Simulation summary

Compound & Space group & Case & measured & Method & Volume [Å³ per atom] \\
\hline
theta-Al$_{2}$O$_{3}$ & - & +3% biaxial strain in the (001) plane & unstrained Al2O3 (C2/m): volume = 9.37 Å³/atom (diffraction) & PET-OMAD-S+D3(BJ) (machine-learned potential) & 9.7 \\
PtNiAl$_{2}$ & P2$_{1}$ & - & - & MACE-MPA-0 (machine-learned potential) & 13.6 \\
SrCePdO$_{4}$ & I4mm & - & - & SevenNet-l3i5 (machine-learned potential) & 14.8 \\
Pb$_{5}$CdTe$_{6}$ & C2/m & -1% uniaxial strain along [100] & - & DFT (PBEsol) & 32.2 \\